TASK predicts that monoclinic Ba<sub>4</sub>SbICl<sub>4</sub> (#8) (+1% uniaxial deformation along [010]) has a computed lowest direct bandgap of 2.988 eV.
r2SCAN+D4 gives triclinic IBrCl<sub>2</sub> (#2) (under an applied pressure of 8 GPa) a computed lowest direct bandgap of 1.426 eV.
sX-LDA predicts that 2H-ScCuO<sub>2</sub> (shear strain of +3.38% between the [0001] and [11-20] directions) has a computed lowest direct bandgap of 4.273 eV. In experiments on unstrained ScCuO2 (3-layer polytype, R-3m), the optical gap is 3.88 eV (powder, UV-vis absorption spectra).
evGW0@r2SCAN gives AgGaI4 (I-4) a computed lowest direct bandgap of 4.518 eV.
HSE06+D3(BJ) predicts that CdI2-type HfSe<sub>2</sub> (uniaxial [0001] strain of +1%, laterally clamped) has a computed lowest direct bandgap of 2.244 eV. Measurements on unstrained HfSe2 (1T, P-3m1) find a smallest direct gap of 2.02 eV (reflectivity).
r2SCAN+D3(BJ) predicts that trigonal GaBP<sub>2</sub> (#156) (uniaxial [1-100] strain of +2%, laterally clamped) has a computed lowest direct bandgap of 1.121 eV.
B3LYP predicts that rhombohedral K<sub>2</sub>ZnGeCl<sub>6</sub> (#146) ((10-10)-plane biaxial strain: +3%, cell clamped out of plane) has a computed lowest direct bandgap of 5.241 eV, a strain-induced change in total energy of 3.173 meV atom⁻¹ and an average in-plane normal stress (+ tensile, − compressive) of 0.445 GPa.
hybrid DFT (HSE06) predicts that cubic Zr-Ag-Ga compound ZrAgGa (#216) has a computed lowest direct bandgap of 0.268 eV.